KLiP2O6 (P21/c): theory against experiment

### Volume
| source | value | notes |
|---|---|---|
| experiment | 13.83 Å³/atom | diffraction |
| r²SCAN+rVV10 | 13.47 Å³/atom | calculated |
| r²SCAN | 13.86 Å³/atom | calculated |